DFT results

SevenNet-0 (machine-learned potential) run on Heusler MnNi2Sb (remark: without LO-TO splitting) finished: highest zone-center phonon = 127 cm-1
DFT-HSE06 run on Y3Ru2In intermetallic in P4/mmm, tetragonal, +1% biaxial strain in the (110) plane (remark: without LO-TO splitting) finished: highest zone-center phonon = 217 cm-1
LDA+U run on titanium dioxide in Pna21, orthorhombic, -1% uniaxial strain along [010] finished: volume = 24.4 Å³/atom [measured: unstrained TiO2 (P42/mnm): volume 10.41 Å³/atom (diffraction)]
DFT-PBEsol run on Al4NP3 in Amm2, orthorhombic, +1.5% biaxial strain in the (001) plane finished: volume = 17.7 Å³/atom
DFT-HSE06 run on PbAg2SiS3Se in P1 finished: formation energy = -0.49 eV/atom
DFT-r2SCAN run on dicopper tin trisulfide in Imm2, orthorhombic finished: density of states within about 0.2 eV of the Fermi level = 0.043 states/eV per atom
DFT-PBEsol run on Cs4Br3I in Cmmm finished: highest zone-centre vibration of the computed cell = 79.51 cm⁻¹
N12-SX run on ZnInAsTe in R3m finished: calculated smallest direct gap = 0.975 eV
DFT-HSE06 run on CaCdPH in R-3m finished: lowest optical phonon at the zone centre (negative if imaginary) = 72.47 cm⁻¹
DFT-HSE06 run on Ca3Ga3Ge2SbO14 in P321, on the lattice of Sr3Ga3Ge2SbO14 (remark: without LO-TO splitting) finished: highest zone-center phonon = 815 cm-1
MVS run on L12 Pd3Ag, -1.5% biaxial strain in the (001) plane finished: density of states within about 0.2 eV of the Fermi level = 1.003 states/eV per atom
DFT-r2SCAN run on RbKAu2SeS in Amm2, orthorhombic finished: lattice constant a = 6.720 Å, lattice constant b = 6.613 Å, lattice constant c = 8.200 Å, density = 5.738 g/cm³, mean distance to the nearest neighbour = 2.685 Å, shortest distance from S to its first shell of neighbours = 2.319 Å
MS0 run on Pb7SSe5Te in R3m, rhombohedral (remark: doubtful: it includes the strain energy of another functional's geometry) finished: formation energy = -0.48 eV/atom
DFT-r2SCAN run on FePb2 in I4/mcm finished: volume = 22.9 Å³/atom
DFT-r2SCAN run on HfV2C2 (hafnium vanadium carbide) in Immm, orthorhombic (remark: without LO-TO splitting) finished: highest zone-center phonon = 689 cm-1
DFT-r2SCAN run on Y3Au2Ga intermetallic in P4/mmm, tetragonal, -0.75% uniaxial strain along [100] finished: lowest optical phonon at the zone centre (negative if imaginary) = 46.22 cm⁻¹
DFT-PBEsol run on ordered Mg0.5Hg0.5O in R-3m, rhombohedral, at 8 GPa finished: calculated band gap = 1.66 eV
DFT-PBEsol run on CsScCdCl6 (cesium scandium cadmium chloride) in P312, trigonal finished: lowest optical phonon at the zone centre (negative if imaginary) = 41.97 cm⁻¹, mean electronic relative permittivity = 2.853, long-wavelength refractive index (mean over directions) = 1.689, birefringence (extraordinary less ordinary index) = -0.127
DFT-r2SCAN run on ordered Ta0.5Nb0.5W3 in P4/mmm, tetragonal finished: lattice constant a = 4.517 Å, lattice constant c = 6.391 Å, density = 17.53 g/cm³, mean distance to the nearest neighbour = 2.766 Å
DFT-r2SCAN run on ordered Zr0.5Ti0.5N in Pmma, orthorhombic finished: formation energy = -1.79 eV/atom
DFT-PBEsol run on Ti5TaAl2C4 in P3m1 finished: elastic constant C33 = 315.2 GPa, elastic constant C44 = 140.2 GPa, Poisson's ratio (Hill average) = 0.189, longitudinal speed of sound in a polycrystal = 7.919 km/s, transverse speed of sound in a polycrystal = 4.905 km/s, elastic Debye temperature = 693.5 K
r²SCANh run on Al5N2P2As in Imm2, orthorhombic, on the lattice of Ga5N2P2As finished: calculated band gap = 1.92 eV
DFT-r2SCAN run on α-AgGaO2 in R-3m, -2% uniaxial strain along [0001] finished: energy relative to the unstrained cell = 6.337 meV/atom, uniaxial stress, positive in tension = -8.475 GPa
DFT-PBEsol run on L21 TaNi2Al, -0.5% biaxial strain in the (001) plane finished: volume = 12.9 Å³/atom
MACE-MPA-0 (machine-learned potential) run on MnZn3Se4 in P-43m finished: volume = 25.2 Å³/atom
rMS-RPBEl run on Al2SeSCl2 in P-1, triclinic (remark: doubtful: it includes the strain energy of another functional's geometry) finished: energy of mixing from AlSCl and AlSeCl in the C2/m structure = 0.262 meV/atom
DFT-HSE06 run on Sr2AlVO6 (strontium aluminum vanadium oxide) in Fm-3m, cubic finished: formation energy = -2.91 eV/atom
DFT-HSE06 run on SnGe2Br6 in C2/m, monoclinic finished: calculated band gap = 2.60 eV
HSE06+BSE run on AgNaSn2F6 (silver sodium tin fluoride) in R3, rhombohedral finished: binding energy of the lowest direct exciton = 1.478 eV, energy of the lowest bright exciton = 2.927 eV, refractive index at 589 nm with excitons = 2.008
mBJ run on CuAgGa2S2Se2 in P1, triclinic finished: hole mass (harmonic mean over directions) = 0.682 m_e
DFT-HSE06 run on Sn2Ge3C in P3m1, trigonal, +2.4% biaxial strain in the (10-10) plane finished: volume = 23.1 Å³/atom
SCAN run on Hf2Zr3TiN6 (hafnium zirconium titanium nitride) in P-62m, hexagonal finished: formation energy = -1.92 eV/atom